Calculated properties

| Formula | Space group | Case | Theory | Remark | Result | experiment |
|---|---|---|---|---|---|---|
| tetragonal NaLaTi2O6 | P4/mmm, No. 123 | on the lattice of NaLaZr2O6 | PBEsol | - | ⟨d_NN⟩ 2.206 angstrom; mean distance d_avg of the 6 nearest atoms from the Ti site 2.058 angstrom | - |
| hexagonal ordered Ta0.5Nb0.5P | P-6m2, No. 187 | - | PET-MAD-S 1.6 (machine-learned potential) | without LO-TO splitting | top zone-centre optical mode 413 1/cm | - |
| Sr3HfTiO7 | I4mm | +1% biaxial strain in the (110) plane | PET-OMAD-S (machine-learned potential) | - | E(ε) − E(0) 2.274 meV/atom; ⟨σ_∥⟩ (tension positive) 2.618 GPa | - |
| orthorhombic GeSi2O6 | C222, No. 21 | +0.8% biaxial strain in the (010) plane | PBEsol | - | cell volume per atom 14.9 Å^3/atom | - |
| cubic InB3P4 | P-43m, No. 215 | +2.4% uniaxial strain along [111], other dimensions held | PBE | - | E(ε) − E(0) 5.933 meV/atom; σ (uniaxial, tension positive) 5.290 GPa | - |
| hexagonal Cu2CdSn | P-6m2, No. 187 | +1.2% biaxial strain in the (11-20) plane | PBEsol | - | average DOS within approximately ±0.2 eV of the Fermi level 0.433 states/eV per atom; Fermi-surface average of v_F 9.885 10⁵ m/s; ⟨σ_∥⟩ (tension positive) 0.535 GPa | - |
| hexagonal RhCo | P-6m2, No. 187 | +1% biaxial strain in the (11-20) plane | PBEsol | - | lattice parameter a 2.635 angstrom; unit cell dimension c 4.182 angstrom; mass per unit volume 10.78 g/cc; ⟨d_NN⟩ 2.581 angstrom; shortest center-to-vertex distance in the Rh coordination polyhedron 2.581 angstrom; distance from rhodium to the furthest atom in its first coordination sphere 2.635 angstrom | - |
| monoclinic C3Si5 | Cm, No. 8 | - | PBEsol | - | cell volume per atom 12.4 Å^3/atom | - |
| C-type La2O3 | - | - | MACE-MPA-0 (machine-learned potential) | - | cell volume per atom 18.5 Å^3/atom | volume = 18.62 Å³/atom (diffraction) |
| stannite Cu2CdSnS4 | - | -2.4% biaxial strain in the (001) plane | r²SCAN | - | out-of-plane strain ε_⊥ for the (001) orientation 3.186 % | - |
| K3RbF4 | Cmmm | - | PBE | - | conduction-band effective mass 0.53 m₀ | - |
| orthorhombic MnFe4Co2 | Fmm2, No. 42 | +0.8% biaxial strain in the (001) plane | PBE | - | lattice parameter a 2.839 angstrom; lattice parameter b 4.058 angstrom; unit cell dimension c 27.95 angstrom; mass per unit volume 8.171 g/cc; ⟨d_NN⟩ 2.445 angstrom; shortest center-to-vertex distance in the Fe coordination polyhedron 2.435 angstrom | - |
| tetragonal Li2PtF6 | P42/mnm, No. 136 | +3% biaxial strain in the (001) plane, other dimensions held | PBEsol | without LO-TO splitting | top zone-centre optical mode 614 1/cm | - |
| tetragonal ZnPbS2 | P4/mmm, No. 123 | - | PET-OMat-S (machine-learned potential) | - | formation enthalpy -0.32 eV per atom | - |
| monoclinic Al2Hf2O7 | C2/m, No. 12 | - | HSE06@PBE | - | theoretical minimum direct energy gap 5.408 eV | - |
| NbSnS4 | - | nanosheet | r²SCAN | - | WF 5.78 eV | - |